Formula & Space group & System & experiment & Method & Remark & net spin moment [μ_B/atom] \\
\hline
CrAgNi2 & F222 & - & - & SOGGA11 & - & 0.00 \\
Mg2TiPN4 & Fmm2 & - & - & optB86b-vdW & - & 0.00 \\
YMn2SnSi & I4mm & +2% strain along [110], no Poisson relaxation & - & DFT-r2SCAN & - & 0.00 \\
Cu2RhCl6 & R-3 & - & - & HSE06+D3(BJ) & - & 0.11 \\
Li5MnPt6 & Immm & ferromagnetic (001) sheets with alternating magnetization & - & DFT-r2SCAN & - & 0.00 \\
ZrIrCo4 & F-43m & under uniaxial strain of +0.5% in the [001] direction & - & BLYP & - & 1.00 \\
full-Heusler Co2MnGa & - & under uniaxial strain of -0.8% in the [110] direction & unstrained Co2MnGa (cubic Heusler, Fm-3m): saturation moment per atom = 1.01 μB & DFT-r2SCAN & - & 1.07 \\
Ba2FeF6 & I4/mmm & ferromagnetic (110) sheets with alternating magnetization & - & DFT-PBEsol & - & 0.00 \\
Ba2CoOsO6 & Fm-3m & - & - & TM & - & 0.42 \\
Co6Pd2Sn3Sb & Pmm2 & - & - & DFT-PBEsol & - & 0.40 \\
IrCo2Ni8 & C2/m & - & - & DFT-PBEsol & - & 0.79 \\
CsK2MnSe4 & I-42m & collinear up-up-down state & - & MS1 & - & 0.08 \\
NbMoPt6 & P4/mmm & - & - & DFT-PBEsol & - & 0.34 \\
MnBr2 & C2/m & - & - & MS1 & - & 0.00 \\
Cs2MnF2Cl4 & I4/mmm & - & - & GAM & - & 0.33 \\
TaCo2Al & Fm-3m & +1% biaxial strain in the (001) plane, other dimensions held & unstrained TaCo2Al (Fm-3m): saturation moment per atom = 0.375 μB & DFT-r2SCAN & - & 0.50 \\
PbMoF6 & P312 & under uniaxial strain of +1.5% in the [0001] direction & - & LAK & - & 0.25 \\
VTe2 & P63mc & +2.25% biaxial strain in the (0001) plane & - & r2SCAN+rVV10 & - & 0.44 \\
TlCdCrBr6 & P312 & - & - & DFT-PBEsol & - & 0.33 \\
Ni4AgCu & Amm2 & - & - & BLYP & - & 0.27 \\
Sc4ZrFe5 & P4/mmm & - & - & DFT-HSE06 & - & 0.93 \\
FePt2Pd6 & C2/m & - & - & DFT-r2SCAN & - & 0.64 \\
KPrS2 & R-3m & - & - & DFT-HSE06 & - & 0.50 \\
Sc4TiCd5 & P4/mmm & -1% (110) biaxial strain & - & DFT-r2SCAN & - & 0.16 \\
Ba2CoZnO2S2 & P3m1 & +3.6% biaxial strain in (0001), no Poisson relaxation & - & LAK & - & 0.38 \\
MnNi10 & C2/m & - & - & DFT-PBEsol & - & 0.83 \\
VPt3 & Pm-3m & P = 1.5 GPa & VPt3 (Pm-3m) at ambient pressure: saturation moment per atom = 0.025 μB (4.2 K, high-field magnetization to 150 kOe) & DFT (LDA) & - & 0.32 \\
C38-type MnAlGe & - & under uniaxial strain of +1% in the [100] direction & unstrained MnAlGe (Cu2Sb type, P4/nmm): saturation moment per atom = 0.567 μB & DFT (LDA) & - & 0.65 \\
IrPtCo6Si4 & Pm & - & - & DFT (LDA) & - & 0.14 \\
Sr2CoSbO6 & I4/m & - & - & r2SCAN-L & not the ground state & 0.40 \\
Cr3WTi2C6 & C2/m & - & - & DFT-PBEsol & - & 0.18 \\
Re3S3SeTe2 & Cm & - & - & HSE06+D3(BJ) & - & 0.11 \\